Computed values

1. (100)-oriented VTiO4 surface (P-421m), 9.2 Å film: GGA-PBE E_vac − EF 5.65 eV
2. manganese phosphorus trisulfide (C2/m), point defect Ge_Mn, 1 in 6: rev-vdW-DF2 a-axis lattice constant 6.045 Å, cell length b 10.48 Å, unit cell dimension c 6.719 Å, mean dopant-site bond length (CN = 6) 2.708 Å, atomic volume change ΔΩ/Ω0 2.039 %
3. (010)-oriented PdSr2O3 surface (Immm), 7.9 Å film: CHGNet 0.3.0 (machine-learned potential) surface energy σ 0.64 J/m^2
4. MgZnO2 (R-3m), Al substituting for Zn, 1 in 7: GGA-PBEsol substitutional energy -1.37 eV
5. Al2TiZrSb2 (F222): LDA (VWN) mean density of states in a window of roughly ±0.4 eV centred on EF 0.468 states/eV per atom
6. molybdenum tetraboride (Immm): PET-OMat-S (machine-learned potential) (remark: without LO-TO splitting) maximum zone-center phonon frequency (no LO-TO splitting) 824 1/cm
7. gallium antimonide (I-4m2): r2SCAN meta-GGA volume 23.4 Å³ per atom
8. W3Zr2HfN6 (P3): DFT-LDA mean density of states in a window of roughly ±0.4 eV centred on EF 0.165 states/eV per atom
9. (11-20)-oriented VCsBr3 surface (P63/mmc), 7.5 Å film: GGA-PBE (remark: not the ground state) magnetic moment 0.60 μB/atom
10. Ni2P2As3F3 (Cm), 2D slab, 2 layers: DFT-LDA (remark: doubtful) E_vac − EF 4.92 eV
11. PbSnSe2 (R-3m): PET-OMAD-S (machine-learned potential) volume 27.4 Å³ per atom
12. Pd5Pt3GeSi7 (Pm): GGA-PBEsol theoretical electronic band gap 0.00 eV
13. AlGaS3 (C2/m), point defect Ga_Al×, 30-atom cell: HSE06@PBE theoretical largest gap near EF 2.311 eV, theoretical ε(lowest unoccupied) − ε(highest occupied) 2.311 eV
14. TiGeSi (C2/c): GGA-PBE mean density of states in a window of roughly ±0.2 eV centred on EF 0.370 states/eV per atom
15. Ga2PSb (P3m1): DFT-LDA volume 23.8 Å³ per atom
16. InAlGaP3 (P3m1): r²SCAN+D3(BJ)-ATM theoretical smallest direct gap 1.556 eV
17. ZnCd2MgO4 (P3m1): DFT-LDA theoretical largest gap near EF 0.342 eV, theoretical ε(lowest unoccupied) − ε(highest occupied) 0.342 eV
18. ZnSnTe2 (R3m), 2D slab, 2 layers: PBE0@PBE theoretical electronic band gap 1.58 eV
19. CdAgZn2 (Fm-3m): vdW-DF2 mean density of states in a window of roughly ±0.4 eV centred on EF 0.209 states/eV per atom
20. SnSb2Se2Te2 (R3m): PET-OMat-S+D3(BJ) (machine-learned potential) lowest optical-branch frequency at the BZ center (negative for an imaginary mode) 32.45 1/cm
21. 3C-SiC (F-43m), Al substituting for Si, 1 in 27: DFT-LDA (remark: doubtful: the moment doesn't fit the electron count, so bands are partly filled on this k-mesh) net spin magnetic moment per cell 0.721 Bohr magnetons, largest atomic spin magnetic moment 0.035 Bohr magnetons
22. PtNiGeSi (Pmc21), (010) surface, 17.7 Å film: GGA-PBEsol E_vac − EF 4.79 eV
23. HfZrTi2N4 (I4/mmm), (100) surface, 4.4 Å film: GGA-PBEsol mean density of states in a window of roughly ±0.2 eV centred on EF 0.498 states/eV per atom
24. TaS2 (R-3m): vdW-DF-cx volume 18.9 Å³ per atom; vs experimental value: TaS2 (Fmm2): volume 35.06 Å³/atom (diffraction)